Computed values

Within WC, ScAgZn2 (Fm-3m) is found to have an enthalpy of formation of -0.32 eV/atom.
Within HSE12s, orthorhombic CrB is found to have an atomic volume of 8.0 Å³ per atom. Experiment gives it a volume of 8.50 Å³/atom (diffraction).
In4Bi (#12) was studied in PBEsol, where its minimum Bi–neighbor distance d_min equals 3.310 Å.
C10H12N2O8Se2 (P-1) (on the lattice of C10H12N2O8S2) was studied in HSE06+D3, where its calculated VBM–CBM gap equals 5.23 eV.
Within optPBE-vdW, C14H4I6N4 (#2) is found to have an enthalpy of formation of 0.08 eV/atom.
PbO2 (Pnma) (+0.75% biaxial strain in the (010) plane) was studied in r2SCAN, where its longest Pb–X distance (X = first-shell neighbor) equals 2.316 Å and its lattice strain Δd/d_0 of the (010) planes equals -0.575 %.
Within SevenNet-0 (machine-learned potential), Ca3SeTe2 (#164) (in the unit cell of Ca3STe2) is found to have a K_0 of 47 GPa.
Y2ZnIn (Amm2) was studied in HSE12, where its calculated VBM–CBM gap equals 0.00 eV.
Y2Cr2C3 (#12) was studied in r2SCAN, where its lattice parameter a equals 10.38 Å, its b equals 3.378 Å, its length of lattice vector c equals 5.547 Å, its mass per unit volume equals 5.634 g/cm3, its mean nearest-neighbour distance equals 2.071 Å and its lattice angle β of the conventional cell equals 105.6 deg.
Within HSE06, Mn5Fe2Ni7 (P4/mmm) (+3.6% biaxial strain in the (001) plane, other dimensions held) is found to have a magnetic moment per atom of 2.39 μB per atom.
Ba2PdNiSb2 (#187) ((0001) plane strained biaxially by +1.2%) was studied in PBEsol, where its magnetic moment per atom equals 0.06 μB per atom.
Within r2SCAN, VNi (#221) is found to have an atomic volume of 12.4 Å³ per atom.